{"formula": "ZnSnPAs", "sg": "R3m", "xc": "PET-OMAD-S (machine-learned potential)", "average volume per atom [Å³ per atom]": 23.6}
{"formula": "Al12MoTa2W", "sg": "Pmmm, No. 47", "xc": "EAM (force field)", "average volume per atom [Å³ per atom]": 16.8}
{"formula": "bismuth trifluoride", "sg": "Pm-3m, No. 221", "lab value": "BiF3 (Fm-3m): volume 12.09 Å³/atom (295 K, diffraction)", "xc": "GGA-PBEsol", "average volume per atom [Å³ per atom]": 23.0}
{"formula": "silicon-I", "lab value": "volume 20.02 Å³/atom (diffraction)", "xc": "GGA-PBE", "average volume per atom [Å³ per atom]": 20.4}
{"formula": "SSeZn2", "sg": "P-4m2, No. 115", "xc": "PET-OMat-S (machine-learned potential)", "average volume per atom [Å³ per atom]": 21.9}
{"formula": "Na3PS4", "sg": "I-43m", "lab value": "Na3PS4 (P-421c): volume 21.44 Å³/atom (300 K, diffraction)", "xc": "GGA-PBEsol", "average volume per atom [Å³ per atom]": 20.7}
{"formula": "SiSn3", "sg": "P-4m2, No. 115", "xc": "GGA-PBEsol", "average volume per atom [Å³ per atom]": 30.7}
{"formula": "C3MoTa2", "sg": "C2/m, No. 12", "xc": "DFT-LDA", "average volume per atom [Å³ per atom]": 10.6}
{"formula": "Cl12Cs4Ga2LiNa", "sg": "R3m, No. 160", "xc": "MACE-MPA-0 (machine-learned potential)", "average volume per atom [Å³ per atom]": 29.2}
{"formula": "Cd3Se2Te2Zn", "sg": "Cmm2, No. 35", "xc": "GGA-PBEsol", "average volume per atom [Å³ per atom]": 29.4}
{"formula": "O7STi3Zr", "sg": "Cm, No. 8", "xc": "SevenNet-0+D3(BJ) (machine-learned potential)", "average volume per atom [Å³ per atom]": 13.3}
{"formula": "Cl2K2Na2O", "sg": "I4/mmm, No. 139", "xc": "MACE-MPA-0 (machine-learned potential)", "average volume per atom [Å³ per atom]": 26.9}